DFT results

Formula  Space group  System  Functional  Remark  Result  observed
ZrTi5N6  C2/m  -  PET-OMat-S (machine-learned potential)  -  bulk modulus B 258 GPa  -
InGaN2  No. 26  (010)-oriented surface, 11.8 Å thick layer  DFT-PBE  -  calculated band gap Eg 0.5 eV  In0.5Ga0.5N (alloy, wurtzite, P63mc): band gap 1.75 eV (film, 295 K, optical absorption)
Si3H  -  sheet, outermost H replaced by Cl  WC  -  VBM depth below vacuum 5.6 eV  -
Ru7Rh3  No. 156  -  MACE-MPA-0 (machine-learned potential)  -  elastic modulus C44 152.5 GPa  -
InGa3P4  No. 160  Sb substitutional on P (Sb_{P}) (site 2 of 4), 1 out of 16  PBE0@PBE  -  calculated width of the largest electronic gap close to EF 2.052 eV; calculated occupied-unoccupied gap 2.052 eV  -
AuCu4Al5  No. 8  -  DFT-PBEsol  -  V/N 14 Å³/atom  -
rock-salt magnesium oxide  -  Cl substitutional on O (Cl_{O}), 1 out of 27  DFT-PBE  -  cell length a 4.310 Å; average nearest-neighbor distance at the 6-coordinate dopant site 2.371 Å; volume change per atom 4.560 %  -
GaAlNP  No. 156  (11-20)-oriented surface, 8.9 Å thick layer  DFT-PBE  -  specific surface energy 0.3 J/m2  -
Hf2Mo2CN  Cmmm  (100) surface, 13.9 Å film  DFT-PBEsol  -  density of states within about 0.2 eV of the Fermi energy 0.706 states/eV per atom  -
D03 Fe3Co  No. 225  -  MACE-MPA-0 (machine-learned potential)  -  ΔHf 0.0 eV per atom  -
zirconium carbosulfide MAX phase  -  (11-20)-oriented surface, 8.6 Å thick layer  DFT-PBE  -  density of states within about 0.2 eV of the Fermi energy 0.506 states/eV per atom  -
MnFeNi2  No. 119  (100)-oriented surface, 7.1 Å thick layer  DFT-r2SCAN  doubtful  electron spin polarization in an energy window around EF -55.00 %  -
Ga3Al3As2Sb4  No. 1  Si substitutional on Sb (Si_{Sb}) (site 2 of 4), 1 out of 8  DFT-r2SCAN  -  substitutional energy 1.0 eV  -
Ru2IrAg  No. 47  -  WC  -  density of states within about 0.4 eV of the Fermi energy 1.205 states/eV per atom  -
TaW2Mo2N5  No. 156  neutral Mo vacancy (V_{Mo}) (site 2 of 2), 40-atom supercell  DFT-PBE  -  average outward displacement of the defect's nearest neighbors 0.041 Å; displacement d_max of the most displaced host atom 0.155 Å  -
V6BiSb3  No. 160  -  DFT-PBEsol  -  V/N 18 Å³/atom  -
ZrTi5O6  No. 174  -  WC  -  calculated band gap Eg 0.0 eV  -
Al2GaP2As  Imm2  (010) surface, 17.6 Å film  DFT-PBEsol  -  VBM depth below vacuum 5.3 eV  -
2H-SnS2  P-3m1  sheet, 4 layers  optB88-vdW  -  VBM depth below vacuum 6.7 eV  SnS2 (P-3m1): ionisation energy 6.54 eV
Li5CuCl6  No. 156  Cd substitutional on Li (Cd_{Li}) (site 2 of 5), 1 out of 15  MACE-MPA-0+D3(BJ) (machine-learned potential)  -  substitutional energy 2.9 eV  -
Co3Ag  No. 59  (100)-oriented surface, 6.2 Å thick layer  EAM (force field)  -  specific surface energy 1.5 J/m2  -
TaW3  No. 166  (0001)-oriented surface, 3.7 Å thick layer  DFT-PBE  -  density of states within about 0.2 eV of the Fermi energy 1.205 states/eV per atom  -
TiAu4  No. 12  -  DFT-PBEsol  doubtful  density of states within about 0.4 eV of the Fermi energy 0.514 states/eV per atom  -
indium fluoride (InF3)  No. 167  -  PBE0@PBE  -  calculated band gap Eg 6.9 eV  band gap 8.2 eV